MACE-MPA-0 (machine-learned potential) gives Pd4 Rh1 Sc5 in P4/mmm (remark: without LO-TO splitting) a maximum zone-center phonon frequency (no LO-TO splitting) of 227 cm⁻¹.
DFT (r2SCAN) predicts that Ba1 Si1 Zn1 in P63/mmc has a cell volume per atom of 27.0 Å3/atom. Measurements on it find a volume of 26.90 Å³/atom (diffraction).
vdW-DF3-opt2 predicts that Cu1 Ru5 W2 in Amm2 has an electronic density of states near the Fermi level (within about 0.2 eV) of 0.810 states/eV per atom.
PET-OMat-S (machine-learned potential) predicts that Ga2 La3 Rh2 Zn1 in Imm2 has a polycrystalline shear modulus in the Voigt-Reuss-Hill approximation of 13.60 GPa, a Young's modulus (Voigt–Reuss–Hill average) of 37.59 GPa, an ω_max(Γ) of the simulation cell of 166.9 cm⁻¹, a total energy with respect to the Amm2-ordered phase of -2.799 meV per atom, a Poisson's ratio (Hill) of 0.382 and a polycrystalline longitudinal sound velocity of 3.129 km/s.
EAM (force field) gives Ag4 Au3 Mg2 in C2/m a lowest q = 0 optical phonon frequency ν_opt (minus sign if imaginary) of 47.44 cm⁻¹.
r²SCAN+rVV10 predicts that Bi1 Ge2 Sc3 Te8 in Pm (uniaxial [010] strain of +1.5%) has a cell volume per atom of 30.6 Å3/atom.
DFT (r2SCAN) gives AuCu2AsSe4 in P-42m an electronic density of states near the Fermi level (within about 0.2 eV) of 0.682 states/eV per atom.
DFT-PBEsol predicts that Cr1 F6 Mn1 in R-3 (using the CdCrF6 cell parameters) has an electronic density of states near the Fermi level (within about 0.2 eV) of 0.786 states/eV per atom, a spin polarisation in the vicinity of the Fermi level of 100 % and a largest local magnetic moment (spin contribution) of 3.914 μ_B.
DFT (r2SCAN) gives In3Ga4Sb4As3 in R3m (+3.6% biaxial strain in the (0001) plane) a cell volume per atom of 30.4 Å3/atom.
hybrid DFT (HSE06) gives Pb2CdBr6 in P-31m (-1% uniaxial strain along [11-20]) a computed E_g (direct) of 3.632 eV.
DFT (r2SCAN) predicts that PtTe2 in P-3m1 (-2% biaxial strain in the (0001) plane) (remark: doubtful) has a unit-cell parameter c of 5.844 Å, a ρ_calc of 9.393 g/cm^3 and a strain perpendicular to the (0001) plane of 6.662 %. Experiment gives unstrained PtTe2 (CdI2 type (C6), P-3m1) a = 4.01, c = 5.2 Å. Experiment gives unstrained PtTe2 (CdI2 type, P-3m1) a density of 9.8 g/cm³ (single crystal, slightly Pt-deficient, trace S, hydrostatic weighing).
DFT-PBEsol predicts that Co2 Cu1 Pt1 in Pmmm has a MAE per atom (> 0 for easy axis) of 0.284 meV per atom, a volumetric magnetocrystalline anisotropy K_mc (positive for easy axis, negative for easy plane) of 3.805 MJ/m³, an atomic orbital magnetic moment (most magnetic element) of 0.082 μ_B, a Poisson's ratio (Hill) of 0.304, a polycrystalline longitudinal sound velocity of 5.240 km/s and a transverse wave speed c_T in a polycrystalline solid of 2.782 km/s.
DFT (r2SCAN) gives Au2 Cu1 Ta1 in P4/mmm a length of lattice vector a of 2.937 Å, a unit-cell parameter c of 7.379 Å, a ρ_calc of 16.65 g/cm^3 and an average nearest-neighbor distance of 2.734 Å.
hybrid DFT (HSE06) predicts that C6H14N8NiO2 in P21/c (at 4 GPa) has a computed E_g of 2.85 eV.
hybrid DFT (HSE06) predicts that Lu3 O1 in P63/mcm (+1.6% biaxial strain parallel to (10-10), zero out-of-plane strain) has a computed E_g of 0.00 eV.
PET-OMat-S (machine-learned potential) predicts that Co1 Fe1 Si1 in P3m1 has a B_0 of 199 GPa.
HSE06+D3 predicts that C4H4Cl2 in P-1 has a length of lattice vector a of 4.217 Å, a length of lattice vector b of 5.564 Å, a unit-cell parameter c of 11.93 Å, a ρ_calc of 1.470 g/cm^3, an average nearest-neighbor distance of 1.209 Å and a minimum first-shell distance around H of 1.081 Å.
DFT (r2SCAN) gives MnP-type nickel monosilicide (under +5.4% shear between [001] and [100]) an average nearest-neighbor distance of 2.259 Å, a minimum first-shell distance around Ni of 2.221 Å and a first-shell Ni bond distance (max.) of 2.705 Å.
r²SCAN+D3(BJ)-ATM gives C7H3F2N in P21/m (at 6 GPa) an electron band mass of 3.58 mₑ.
DFT-PBEsol predicts that Mn3 Nb1 Ti2 in P4/mmm (uniaxial [001] strain of -2.25%) (remark: doubtful: two programs disagree under PBEsol) has a n at 589 nm of 4.762 and an extinction coefficient k at 589 nm of 4.179.
DFT (LDA) gives silicon arsenide (SiAs) in Pnnm (at 8 GPa) an electronic density of states near the Fermi level (within about 0.2 eV) of 0.218 states/eV per atom.
SevenNet-l3i5 (machine-learned potential) gives Bi4 Ca4 Cs1 K2 Rb1 in I4mm an elastic stiffness constant C44 of 3.32 GPa, a Poisson's ratio (Hill) of 0.366, a polycrystalline longitudinal sound velocity of 2.280 km/s, a transverse wave speed c_T in a polycrystalline solid of 1.048 km/s and an elastic-constant Debye temperature T_D of 100.1 K.
hybrid DFT (HSE06) predicts that Sc1 Se4 Tl2 Y1 in P2/m has a computed E_g of 1.29 eV.
SCAN+rVV10 gives Ge1 Hf2 O8 Si1 in I-4m2 a cell volume per atom of 11.0 Å3/atom.
r²SCAN+rVV10 predicts that Ni2Se3 in Cmcm has a computed E_g (direct) of 0.477 eV.
hybrid DFT (HSE06) predicts that Cd5 Mg1 S5 Te1 in P3m1 has an electron band mass of 0.17 mₑ.
DFT-PBEsol gives Cs2 Mg1 Se3 Si1 Te1 in Cm a computed E_g (direct) of 2.355 eV.
hybrid DFT (HSE06) gives RuNi5 in Amm2 (+3.6% biaxial strain in the (010) plane) a computed E_g of 0.00 eV.
r²SCAN+D4 gives C8H2F4O4 in C2/m (at 4.5 GPa) (remark: doubtful) an electron band mass of 2.99 mₑ.
hybrid DFT (HSE06) predicts that Au2 Nb1 in P6/mmm (under biaxial strain of +2% in the (0001) plane) (remark: doubtful) has a Fermi-surface average of v_F of 8.355 10⁵ m/s.
HSE06+D3(BJ) predicts that C5H3At2N in Fmm2 has an electron band mass of 0.75 mₑ.
MACE-MPA-0 (machine-learned potential) gives HfZrTi2Nb4Ge4 in Amm2 (+2% uniaxial strain along [100], other dimensions held) a strain-induced change in total energy of 6.204 meV per atom and a uniaxial stress (tension positive) of 5.371 GPa.